{"formula": "Ni4Pt3PdCo", "sg": "#42", "xc": "PET-OMat-S (machine-learned potential)", "B0 [GPa]": 193}
{"formula": "scandium(III) telluride (Sc2Te3)", "sg": "#148", "xc": "DFT-PBEsol", "B0 [GPa]": 38}
{"formula": "Pd4MgAl3", "sg": "Im-3m", "xc": "DFT-r2SCAN", "B0 [GPa]": 155}
{"formula": "La4PSe3", "sg": "#139", "xc": "DFT-r2SCAN", "B0 [GPa]": 74}
{"formula": "Ta10BiSb", "sg": "C2/m", "xc": "SevenNet-l3i5 (machine-learned potential)", "remark": "doubtful: it relaxed to a cell whose proportions differ from the given one's by over 8%", "B0 [GPa]": 181}
{"formula": "Hg3S2Se", "sg": "P3m1", "xc": "PET-OMat-S+D3(BJ) (machine-learned potential)", "B0 [GPa]": 52}
{"formula": "Co5Si", "sg": "#123", "xc": "PET-OMat-S (machine-learned potential)", "B0 [GPa]": 198}
{"formula": "PtTiS3Se", "sg": "#8", "xc": "MACE-MPA-0+D3(BJ) (machine-learned potential)", "B0 [GPa]": 43}
{"formula": "NbCo3", "sg": "R-3m", "xc": "DFT-r2SCAN", "B0 [GPa]": 260}
{"formula": "Ga2CuLiSe4", "sg": "#121", "xc": "PBEsol+D3", "B0 [GPa]": 56}
{"formula": "Pt9Pd3Sc2Mg2", "sg": "#139", "xc": "MACE-MPA-0 (machine-learned potential)", "B0 [GPa]": 161}
{"formula": "Co3Cu4", "sg": "R3", "xc": "EAM (force field)", "B0 [GPa]": 130}
{"formula": "In3Au4Sb3", "sg": "#156", "xc": "MACE-MPA-0 (machine-learned potential)", "B0 [GPa]": 66}
{"formula": "Ta3W3SiGe2", "sg": "P-6", "xc": "PET-OMat-S (machine-learned potential)", "B0 [GPa]": 224}
{"formula": "gamma-molybdenum monocarbide", "sg": "#187", "xc": "DFT-r2SCAN", "B0 [GPa]": 364}
{"formula": "zinc-blende scandium mononitride", "xc": "PET-OMat-S (machine-learned potential)", "B0 [GPa]": 139, "expt.": "ScN (Fm-3m): bulk modulus 221 GPa (powder, synchrotron XRD in a diamond anvil cell to 53.9 GPa)"}
{"formula": "SrYAuSe3", "sg": "P21/m", "xc": "PET-OMat-S (machine-learned potential)", "B0 [GPa]": 43}
{"formula": "Bi2Hg", "sg": "#164", "xc": "DFT-PBEsol", "remark": "doubtful: it relaxed to a cell whose proportions differ from the given one's by over 8%", "B0 [GPa]": 30}
{"formula": "Ag2GaBO4", "sg": "I-4", "xc": "DFT-r2SCAN", "B0 [GPa]": 154}
{"formula": "CoZrHfSi2", "sg": "#12", "xc": "MACE-MPA-0 (machine-learned potential)", "B0 [GPa]": 156}
{"formula": "calcium ruthenium trioxide (CaRuO3)", "sg": "#182", "xc": "N12", "B0 [GPa]": 117}
{"formula": "Mo2WNb3", "sg": "#8", "xc": "DFT-PBEsol", "B0 [GPa]": 236}
{"formula": "FeCoScGe2", "sg": "#119", "xc": "DFT-r2SCAN", "B0 [GPa]": 150}
{"formula": "IrScLu5O12", "sg": "#1", "xc": "DFT-PBEsol", "B0 [GPa]": 161}